DFT (PBEsol) run on Pd2SrGe2 [No. 139] finished: heat of formation = -0.73 eV per atom
DFT (PBE) run on Co2Fe, film, in (0001) orientation,, about 12 Å thick ({111} on the underlying cubic axes), with Mn for the outermost Co (remark: doubtful) finished: net spin moment = 0.71 μB/atom
DFT (PBEsol) run on Bi2O2Te [I4/mmm], (101) surface, 3.8 Å film finished: ionization potential = 4.68 eV
rev-vdW-DF2 run on MoSnPtSe6 [No. 146], two-dimensional (2D) nanosheet, 2 layers (remark: doubtful: the cells may differ in a second way, such as a distortion that only some of them made, so their differences needn't come from the stated change) finished: direction-averaged hole mass m_h (harmonic mean) = 1.003 m₀
vdW-DF-cx run on NbVO4 [No. 44], F_O (next to 1 Nb and 2 V), 6.25% F finished: net spin magnetic moment per cell = 8.629 Bohr magnetons, maximum atom-resolved spin moment = 1.664 Bohr magnetons
PBE+D3(BJ) run on 3R-niobium diselenide, two-dimensional (2D) nanosheet, 1 layer finished: work function = 5.51 eV [observed: NbSe2 (P63/mmc): work function = 5.9 eV]
rVV10 run on ordered Zr0.5Ti0.5PCl [No. 6], two-dimensional (2D) nanosheet, 1 layer (remark: doubtful) finished: ionization potential = 6.51 eV
DFT (PBE) run on Ba2CaHf3O9 [Amm2] finished: heat of formation = -3.34 eV per atom